DFT results

SevenNet-l3i5 (machine-learned potential) predicts that a V_O^0 center (next to 4 Zn) in ordered Mg0.5Zn0.5O (P3m1, No. 156) (vs. pure elements, 32 atoms/cell) has an energy of formation of 4.17 eV. SevenNet-l3i5 (machine-learned potential) predicts that Cl substituting for S in Pb2TeS (R-3m) (1 in 7) has a substitutional energy of -0.72 eV. PBEsol predicts that a V_Sr^0 center in Ni2Sb2SrTi (R3m, No. 160) (periodic cell with 24 atoms) (remark: doubtful: the average over energy may be far from the value at the Fermi level itself, and can even change the other way) has a mean density of states in a window of roughly ±0.4 eV centred on EF of 0.316 states/eV per atom. PBEsol predicts that NiPd(11-20) (R-3m, No. 166) (6.6 Å thick layer) has a magnetic moment per atom of 0.54 μB/atom. rSCAN gives a Zr_Ge^0 center (site 2 of 2) in ordered Hf0.5Zr0.5GeO4 (I-4m2, No. 119) (vs. pure elements, 36 atoms/cell) (remark: doubtful: it includes the strain energy of another functional's geometry) an energy of formation of -3.06 eV. r2SCAN gives Ga3Zr (I4/mmm, No. 139) a mean density of states in a window of roughly ±0.4 eV centred on EF of 0.271 states/eV per atom. LDA gives NbO4W(010) (Cmmm, No. 65) (10.5 Å thick layer) (remark: doubtful: it includes the strain energy of another functional's geometry) a surface energy of 1.60 J m-2. PBE0@PBE predicts that BaO6Sb2(11-20) (P-31m, No. 162) (10.8 Å thick layer) has an ionisation energy of 8.75 eV. PBEsol gives rocksalt CGe(001) (Fm-3m, No. 225) (6.5 Å thick layer) a surface energy of 0.93 J m-2. LDA predicts that an Ag_Zr^0 center in AgZr (R-3m, No. 166) (periodic cell with 32 atoms) has a mean density of states in a window of roughly ±0.4 eV centred on EF of 0.888 states/eV per atom. r2SCAN gives CoSi4Ti(010) (Amm2, No. 38) (6.9 Å thick layer) a mean nearest-neighbour (NN) spacing of 2.343 Å, a film thickness measured between the outermost atomic centers of 5.715 Å and a shortest interatomic distance of 2.214 Å. PBEsol gives Al3N6Sc2Y (P2/m, No. 10) an average distance from Sc to its 6 nearest neighbors of 2.188 Å and an average distance from Al to its 6 nearest neighbors of 2.216 Å. PBE gives AlBN2(010) (Cm, No. 8) (8.2 Å thick layer) an ionisation energy of 4.75 eV. PBE+D3 gives an As_In^0 center (site 2 of 3) in Al3As5In3P (Pmm2, No. 25) (vs. pure elements, 24 atoms/cell) (remark: doubtful: it includes the strain energy of another functional's geometry) an energy of formation of 1.55 eV. PBE+D3(BJ) gives a sheet of TlGaSeTe (P3m1) (2 layers) (remark: doubtful) an electron affinity (EA) of 4.99 eV. optB86b-vdW predicts that a free-standing 2D crystal of Bi2OS2 (P4/nmm, No. 129) (2-layer) has a computed min. direct gap of 0.672 eV. As measured, Bi2OS2 (P4/nmm) has an optical gap of 0.99 eV (from a Tauc plot that assumes a direct transition, at an unstated temperature, by diffuse reflectance, on a powder).